DFT results

crystal	space group	system	functional	remark	result	observed
tetragonal BaTiO3	P4mm	+0.75% biaxial strain in the (100) plane	GGA-PBEsol	-	lattice constant c 4.083 Å; density 6.042 g/cm³; mean distance to the nearest neighbour 2.082 Å; shortest distance from Ti to its first shell of neighbours 1.828 Å; longest distance from Ti to its first shell of neighbours 2.254 Å; strain normal to the (100) plane -0.496 %	unstrained BaTiO3 (perovskite, P4mm): density 6.02 g/cm³; unstrained BaTiO3 (tetragonal, P4mm): a = 3.994, c = 4.022 Å (polycrystal, X-ray diffraction)
ordered Sn0.2Si0.8C	I-4m2, #119	+1.5% (100) biaxial strain	GGA-PBE	-	lattice constant c 23.04 Å; density 4.087 g/cm³; mean distance to the nearest neighbour 1.945 Å; shortest distance from Sn to its first shell of neighbours 2.150 Å; longest distance from Sn to its first shell of neighbours 2.158 Å; strain normal to the (100) plane -0.444 %	-
Bi8Te9	R-3m, #166	+0.75% axial strain in the [11-20] direction	PBE+D3(BJ)	-	lattice constant c 101.8 Å; density 8.148 g/cm³; mean distance to the nearest neighbour 3.100 Å; shortest distance from Bi to its first shell of neighbours 3.053 Å; longest distance from Bi to its first shell of neighbours 3.253 Å; mean transverse strain -0.257 %	unstrained Bi8Te9 (R-3m): a = 4.41, c = 103 Å
ordered Ge0.5Si0.5O2	P63, #173	-	GGA-PBEsol	doubtful	lattice constant c 8.901 Å	-
Hf5Ge3	P63/mcm, #193	-1% (10-10) biaxial strain	r²SCAN	-	lattice constant c 5.467 Å; density 12.39 g/cm³; mean distance to the nearest neighbour 2.712 Å; shortest distance from Hf to its first shell of neighbours 2.697 Å; longest distance from Hf to its first shell of neighbours 3.510 Å; strain normal to the (10-10) plane 0.645 %	unstrained Hf5Ge3 (P63/mcm): c = 5.542 Å (polycrystal, powder X-ray diffraction)
rutile titanium dioxide	-	-3% (100) biaxial strain	GGA-PBE	-	lattice constant c 2.875 Å; density 4.259 g/cm³; mean distance to the nearest neighbour 1.933 Å; shortest distance from O to its first shell of neighbours 1.933 Å; longest distance from O to its first shell of neighbours 2.008 Å; strain normal to the (100) plane 3.583 %	unstrained TiO2 (rutile, P42/mnm): a = 4.593, c = 2.961 Å, density 4.25 g/cm³ (synthetic)
Sn2Ag3Li3	R3m, #160	-1% axial strain in the [1-100] direction	r²SCAN	-	lattice constant c 22.79 Å; density 6.798 g/cm³; mean distance to the nearest neighbour 2.816 Å; shortest distance from Sn to its first shell of neighbours 2.799 Å; longest distance from Sn to its first shell of neighbours 3.346 Å; mean transverse strain 0.484 %	-
Pb2ZrTiO6	P4mm	-	GGA-PBE	doubtful	lattice constant c 8.913 Å	-
RuTiO4	P-421m, #113	+0.5% (100) biaxial strain	r²SCAN	-	lattice constant c 5.943 Å; density 5.609 g/cm³; mean distance to the nearest neighbour 1.933 Å; shortest distance from Ru to its first shell of neighbours 1.934 Å; longest distance from Ru to its first shell of neighbours 2.023 Å; strain normal to the (100) plane -0.722 %	-
ordered Zn0.5Cd0.5O	P4/mmm, #123	+3.6% (100) biaxial strain	r²SCAN	-	lattice constant c 4.677 Å; density 7.243 g/cm³; mean distance to the nearest neighbour 2.270 Å; shortest distance from Cd to its first shell of neighbours 2.270 Å; longest distance from Cd to its first shell of neighbours 2.339 Å; strain normal to the (100) plane -3.162 %	-
Al2GaN3	P-3m1, #164	+2.4% (10-10) biaxial strain	GGA-PBEsol	-	lattice constant c 7.287 Å; density 5.100 g/cm³; mean distance to the nearest neighbour 2.032 Å; shortest distance from Ga to its first shell of neighbours 2.073 Å; longest distance from Ga to its first shell of neighbours 2.140 Å; strain normal to the (10-10) plane -0.949 %	-
P-gold(I) bromide	-	+2% axial strain in the [100] direction	PBE+D3(BJ)	-	lattice constant c 12.26 Å; density 8.397 g/cm³; mean distance to the nearest neighbour 2.482 Å; shortest distance from Br to its first shell of neighbours 2.482 Å; longest distance from Br to its first shell of neighbours 2.482 Å; mean transverse strain -0.825 %	unstrained AuBr (P42/ncm): a = 4.296, c = 12.146 Å (diffraction); unstrained AuBr (phase not stated): density 7.9 g/cm³
trigonal tellurium	P3121, #152	+1.5% (10-10) biaxial strain	PBE+D3(BJ)	-	lattice constant c 6.065 Å; density 6.529 g/cm³; mean distance to the nearest neighbour 2.918 Å; shortest distance from Te to its first shell of neighbours 2.918 Å; longest distance from Te to its first shell of neighbours 2.924 Å; strain normal to the (10-10) plane -1.672 %	unstrained Te (hexagonal (trigonal symmetry), P3121): density 6.24 g/cm³ (298 K); unstrained Te (hexagonal, P3121): a = 4.45, c = 5.9 Å
Al4RhPt	P4/mmm, #123	+1.5% axial strain in the [100] direction	GGA-PBEsol	-	lattice constant c 5.532 Å; density 6.548 g/cm³; mean distance to the nearest neighbour 2.548 Å; shortest distance from Pt to its first shell of neighbours 2.562 Å; longest distance from Pt to its first shell of neighbours 2.766 Å; mean transverse strain -0.213 %	-
LaCeSb2Te2	P4mm, #99	-0.5% axial strain in the [100] direction	GGA-PBEsol	-	lattice constant c 9.261 Å; density 7.427 g/cm³; mean distance to the nearest neighbour 3.147 Å; shortest distance from Ce to its first shell of neighbours 3.171 Å; longest distance from Ce to its first shell of neighbours 3.306 Å; mean transverse strain 0.161 %	-
BiAuSr	P63/mmc, #194	-1% (10-10) biaxial strain	GGA-PBE	-	lattice constant c 8.809 Å; density 8.985 g/cm³; mean distance to the nearest neighbour 3.068 Å; shortest distance from Bi to its first shell of neighbours 2.821 Å; longest distance from Bi to its first shell of neighbours 2.829 Å; strain normal to the (10-10) plane 0.695 %	unstrained BiAuSr (P63/mmc): a = 4.792, c = 8.674 Å (295 K, X-ray diffraction)
LuMnHg2	P4/mmm	+1% biaxial strain in the (100) plane	GGA-PBEsol	-	lattice constant c 6.882 Å; density 12.97 g/cm³; mean distance to the nearest neighbour 2.921 Å; shortest distance from Mn to its first shell of neighbours 2.867 Å; longest distance from Mn to its first shell of neighbours 2.867 Å; strain normal to the (100) plane -1.280 %	-
Ti2PbSrO6	I4mm, #107	+0.75% axial strain in the [100] direction	GGA-PBE	-	lattice constant c 8.510 Å; density 6.229 g/cm³; mean distance to the nearest neighbour 2.019 Å; shortest distance from O to its first shell of neighbours 1.784 Å; longest distance from O to its first shell of neighbours 1.980 Å; mean transverse strain -0.976 %	-
β-Si3N4	P63/m	-2% uniaxial strain along [1-100]	GGA-PBE	-	lattice constant c 2.934 Å; density 3.159 g/cm³; mean distance to the nearest neighbour 1.737 Å; shortest distance from N to its first shell of neighbours 1.731 Å; longest distance from N to its first shell of neighbours 1.749 Å; mean transverse strain 0.549 %	unstrained Si3N4 (β (hP14), P63/m): a = 7.608, c = 2.911 Å; unstrained Si3N4 (β, P63/m): density 3.1 g/cm³ (ceramic, hot-pressed)
TaVN2	P-6m2	-2.4% biaxial strain in the (10-10) plane	GGA-PBE	-	lattice constant c 5.412 Å; density 11.31 g/cm³; mean distance to the nearest neighbour 2.099 Å; shortest distance from Ta to its first shell of neighbours 2.175 Å; longest distance from Ta to its first shell of neighbours 2.197 Å; strain normal to the (10-10) plane 1.295 %	-
GeBiSbTe4	R3m	+2.4% uniaxial strain along [1-100]	rev-vdW-DF2	-	lattice constant c 40.96 Å; density 6.753 g/cm³; mean distance to the nearest neighbour 3.025 Å; shortest distance from Bi to its first shell of neighbours 3.092 Å; longest distance from Bi to its first shell of neighbours 3.228 Å; mean transverse strain -0.762 %	-
NiCo2Si6	I4/mmm, #139	+2% (100) biaxial strain	GGA-PBE	-	lattice constant c 16.45 Å; density 4.814 g/cm³; mean distance to the nearest neighbour 2.324 Å; shortest distance from Ni to its first shell of neighbours 2.356 Å; longest distance from Ni to its first shell of neighbours 2.377 Å; strain normal to the (100) plane -1.651 %	-
ordered Mg0.5Cd0.5S	R3m, #160	+3% (10-10) biaxial strain	GGA-PBEsol	-	lattice constant c 20.42 Å; density 3.437 g/cm³; mean distance to the nearest neighbour 2.488 Å; shortest distance from Cd to its first shell of neighbours 2.532 Å; longest distance from Cd to its first shell of neighbours 2.554 Å; strain normal to the (10-10) plane -3.253 %	-
InGa2As3	P3m1	+0.8% biaxial strain in the (10-10) plane	GGA-PBEsol	-	lattice constant c 10.17 Å; density 5.350 g/cm³; mean distance to the nearest neighbour 2.488 Å; shortest distance from As to its first shell of neighbours 2.457 Å; longest distance from As to its first shell of neighbours 2.645 Å; strain normal to the (10-10) plane -0.567 %	-
Co3IrGeSi3	R3, #146	+3% axial strain in the [11-20] direction	GGA-PBEsol	-	lattice constant c 7.855 Å; density 9.282 g/cm³; mean distance to the nearest neighbour 2.338 Å; shortest distance from Co to its first shell of neighbours 2.318 Å; longest distance from Co to its first shell of neighbours 2.864 Å; mean transverse strain -0.876 %	-
iron monoantimonide	P63/mmc, #194	NM calculation	GGA-PBEsol	doubtful	lattice constant c 4.929 Å	FeSb (NiAs type, P63/mmc): a = 4.072, c = 5.14 Å
WTiNa2O6	R3, #146	-1.5% axial strain in the [11-20] direction	GGA-PBE	-	lattice constant c 13.60 Å; density 5.352 g/cm³; mean distance to the nearest neighbour 1.961 Å; shortest distance from O to its first shell of neighbours 1.822 Å; longest distance from O to its first shell of neighbours 2.103 Å; mean transverse strain 0.529 %	-
AlInCu2Se4	I-4, #82	+1.5% axial strain in the [100] direction	GGA-PBEsol	-	lattice constant c 11.25 Å; density 5.332 g/cm³; mean distance to the nearest neighbour 2.425 Å; shortest distance from Se to its first shell of neighbours 2.393 Å; longest distance from Se to its first shell of neighbours 2.608 Å; mean transverse strain -0.580 %	-
AuInSi	I4mm	-	rev-vdW-DF2	doubtful	lattice constant c 11.79 Å	-
Sc2YLaO6	P-3m1, #164	+2% (10-10) biaxial strain	GGA-PBE	-	lattice constant c 12.65 Å; density 4.638 g/cm³; mean distance to the nearest neighbour 2.141 Å; shortest distance from La to its first shell of neighbours 2.404 Å; longest distance from La to its first shell of neighbours 2.425 Å; strain normal to the (10-10) plane -1.934 %	-
Ge2HfTiO6	I4mm	-	GGA-PBEsol	doubtful	lattice constant c 8.662 Å	-
ordered GeS1.5Se0.5	P3m1, #156	-	PBE+D3(BJ)	doubtful	lattice constant c 11.59 Å	-